## Cd₃Hg₅S₆Se₂ [P3m1, trigonal]
HLE17 results
calculated smallest direct gap: 0.320 eV

## gallium(II) selenide [P6₃/mmc, hexagonal], on the lattice of GaS
HSE06+D3(BJ) results
calculated smallest direct gap: 2.637 eV
observed: unstrained GaSe (P63/mmc): smallest direct gap 1.97 eV (powder, diffuse reflectance)